First-principles data

Formula, Symmetry, Case, Method, Result, experiment
Y2Au3Ga4Al, C222, "Li substituting for Ga (site 3 of 3), 1 in 12", PBEsol, cell length a 5.767 Å; lattice constant b 5.778 Å; lattice parameter c 11.28 Å; average distance from the impurity site to the 5 nearest atoms 2.498 Å; relative change in mean atomic volume -0.405 %, -
NaLi₄NBr₂, "R-3m, rhombohedral", -, r2SCAN, cell length a 3.821 Å; lattice parameter c 31.36 Å, -
CsB₃H₃, "Fm-3m, cubic", "silicon at the boron position, 1 in 24", r2SCAN, cell length a 9.624 Å; relative change in mean atomic volume 1.863 %, -
Sr₂Cu₂CoO₂Se₂, "I4/mmm, tetragonal", -, PBEsol, cell length a 3.878 Å; lattice parameter c 19.15 Å, "a = 4.049, c = 18.357 Å (298 K, diffraction)"